[GGA-PBEsol] La₂RuRhGe₂ [P4̄m2]: density of states N(E) averaged over approximately EF ± 0.2 eV = 0.482 states/eV per atom, isotropic shear modulus μ (Hill approximation) = 39.77 GPa, aggregate Young's modulus Y (VRH) = 102.3 GPa, C11 = 167.1 GPa, C12 = 70.21 GPa, C13 = 44.51 GPa
[PET-MAD-S 1.6 (machine-learned potential)] NbV₂C [Cmcm] (remark: without LO-TO splitting): highest phonon wavenumber at q = 0 (without LO–TO splitting) = 564 cm⁻¹
[LDA] HfV₂Rh₉ [P3̄m1] (remark: doubtful: it includes the strain energy of another functional's geometry): enthalpy of formation = -0.49 eV per atom
[LDA] BeZn₂S₃ [Imm2], at a pressure of 6 GPa: lowest q = 0 optical phonon frequency ν_opt (minus sign if imaginary) = 89.30 cm⁻¹, one-third of the trace of the high-frequency dielectric tensor = 6.017, directionally averaged long-wavelength refractive index = 2.453
[PET-OMat-S (machine-learned potential)] Fe2NiZnC [P4/mmm]: highest zone-center phonon frequency of the computed cell = 756.5 cm⁻¹, excess enthalpy over a mechanical mixture of Pm3̄m Fe₃ZnC and Pm3̄m Ni₃ZnC = 4.550 meV/atom
[HSE] Al₃BP₃Sb [P3m1], at a pressure of 2 GPa: lowest q = 0 optical phonon frequency ν_opt (minus sign if imaginary) = 40.81 cm⁻¹
[LDA (VWN)] YPt₂In [Fm3̄m]: density of states N(E) averaged over approximately EF ± 0.2 eV = 0.450 states/eV per atom, Fermi velocity averaged over the Fermi surface = 8.353 10⁵ m/s
[GGA-PBEsol] HfZrTi₂Ni₄Ge₄ [Pm], sheared by +2.25% between the [010] and [001] axes (remark: without LO-TO splitting): highest phonon wavenumber at q = 0 (without LO–TO splitting) = 294 cm⁻¹
[PET-OMat-S (machine-learned potential)] Ag3Cu2In [P-6m2]: V/N = 17.0 Å³/atom
[vdW-DF2] Ta₂O₅ [Cmmm], at a pressure of 3 GPa: calculated smallest direct gap = 2.737 eV; vs measured: Ta2O5 (Amm2) at ambient pressure: band gap 4.0 eV (powder, diffuse reflectance)
[MACE-MPA-0 (machine-learned potential)] Hf₄CuZn [P4/mmm]: lowest q = 0 optical phonon frequency ν_opt (minus sign if imaginary) = 60.48 cm⁻¹
[MS-PBEl] CuBS2 [I-42d], +2% biaxial strain in the (110) plane: energy relative to the unstrained structure = 7.885 meV/atom, mean in-plane normal stress in the tension-positive convention = 4.723 GPa
[GGA-PBEsol] Zr2CO [R-3m]: C13 = 143.2 GPa, C33 = 324.9 GPa, C44 = 134.6 GPa, Drude ħω_p (rms average over x, y and z) = 6.011 eV, intraband plasma frequency ωp (E ∥ ab) = 6.811 eV, intraband plasma energy for polarisation parallel to the c axis = 3.954 eV
[HSE] delafossite CuInO2 [R-3m]: V/N = 13.7 Å³/atom; vs measured: volume 13.60 Å³/atom (diffraction)
[HSE] TlGa₃Al₂P₆ [P3m1]: calculated smallest direct gap = 1.386 eV
[BEEF-vdW] SrPtSeO₆ [P312]: V/N = 13.9 Å³/atom
[HSE] MgAu₂SiSe₄ [Pmn2₁]: electron band mass = 0.35 mₑ
[r²SCAN] Mg2Sc2Rh3 [R-3m]: V/N = 17.8 Å³/atom
[PET-OMAD-S+D3(BJ) (machine-learned potential)] BAl₂As₃ [P3m1]: enthalpy of formation = -0.05 eV per atom
[r²SCAN] ZnCdSi₂Ge₂O₁₀ [C2]: one-third of the trace of the high-frequency dielectric tensor = 3.494, directionally averaged long-wavelength refractive index = 1.869
[r²SCAN] Ba₃CdN₂O [P4/mmm] (remark: doubtful): directional harmonic mean hole mass ⟨1/mh*⟩⁻¹ = 0.702 mₑ
[LDA] Hf₂NbSi [P4/mmm]: V/N = 17.5 Å³/atom
[HSE] B₂PAs [Pmc2₁]: calculated energy gap = 1.49 eV
[LDA] K5AuSb2 [R-3m] (remark: doubtful: it includes the strain energy of another functional's geometry): enthalpy of formation = -0.51 eV per atom